Measurements on Fe3Pd (Pm-3m) find a = 3.818 Å (diffraction). With PBE, we obtain for L12 Fe3Pd a lattice constant a of 3.735 Å, a density of 8.730 g/cm³, a mean distance to the nearest neighbour of 2.641 Å and a shortest distance between two atoms of 2.641 Å.

With r²SCAN+D3(BJ), we obtain for Hf2TeSe3 in No. 164 a lattice constant a of 7.590 Å and a lattice constant c of 6.427 Å.

Calculations on Li6CaCl8 in No. 225 with LDA yield a lattice constant a of 10.12 Å.

Calculations on SnGe2N4 in No. 11 with r2SCAN yield a lattice constant a of 8.271 Å, a lattice constant b of 3.191 Å and a lattice constant c of 8.346 Å.

Calculations on SrAuAs in P63/mmc with PBE yield a lattice constant a of 4.523 Å, a lattice constant c of 8.598 Å, a density of 7.839 g/cm³, a mean distance to the nearest neighbour of 2.868 Å and a mean distance from Au to its 3 nearest neighbours of 2.611 Å.

With PBE, we obtain for substitutional Ga on the Zn site (Ga_Zn) in Li4Zn4As3P in No. 215 (6.25% Ga) a lattice constant a of 5.936 Å, a mean distance from the doped site to its 4 nearest neighbours of 2.632 Å and a change in volume per atom of 1.052 %.

Calculations on In substituting for Mg in MgCu2 in R-3m (under -1.5% of biaxial strain in the (111) plane, 1 in 8) with PBEsol yield a lattice constant a of 4.835 Å, a lattice constant c of 12.16 Å, a mean distance from the doped site to its 16 nearest neighbours of 2.903 Å and a change in volume per atom of -0.025 %.

With PBEsol, we obtain for Zr2CO in No. 166 a lattice constant a of 3.259 Å and a lattice constant c of 16.12 Å.

With PBEsol, we obtain for Fe substituting for Ni in VNiSi in F-43m (12.5% Fe) a lattice constant a of 5.411 Å, a mean distance from the doped site to its 8 nearest neighbours of 2.316 Å and a change in volume per atom of -0.534 %.

With PBE+D3(BJ), we obtain for Al2SeS in No. 160 a lattice constant a of 3.637 Å, a lattice constant c of 23.98 Å, a density of 2.991 g/cm³, a mean distance to the nearest neighbour of 2.382 Å and a mean spacing of the layers of 7.995 Å.

With PBEsol, we obtain for substitutional Pb on the Pt site (Pb_Pt) in L12 Fe3Pt in No. 221 (12.5% Pb) a lattice constant a of 3.703 Å, a mean distance from the doped site to its 12 nearest neighbours of 2.673 Å and a change in volume per atom of 1.250 %.

Calculations on In6Ga2PAs7 in No. 6 with r2SCAN yield a lattice constant a of 5.954 Å, a lattice constant b of 4.222 Å and a lattice constant c of 16.95 Å.